Volume: theory against experiment

D022 VPd3 (I4/mmm): calculated: WC 14.08 Å³/atom; DFT (r2SCAN) 14.49 Å³/atom; DFT (LDA) 13.68 Å³/atom; DFT-PBE 14.72 Å³/atom; DFT-PBEsol 14.02 Å³/atom | lab: 14.34 Å³/atom (diffraction)
rock-salt YS (Fm-3m): calculated: DFT (r2SCAN) 21.09 Å³/atom; B3LYP 21.69 Å³/atom; DFT (LDA) 19.85 Å³/atom; DFT-PBEsol 20.32 Å³/atom; hybrid DFT (HSE06) 20.83 Å³/atom | lab: 20.65 Å³/atom (diffraction)
Cs2AgI3 (Pnma): calculated: r²SCAN+rVV10 45.17 Å³/atom; HSEsol 45.09 Å³/atom | lab: 45.63 Å³/atom (diffraction)
sillenite Bi12GeO20: calculated: DFT (LDA) 15.11 Å³/atom; AM05 15.99 Å³/atom; hybrid DFT (HSE06) 16.15 Å³/atom; MS2 15.75 Å³/atom; DFT-PBEsol 15.7 Å³/atom | lab: 15.82 Å³/atom (diffraction)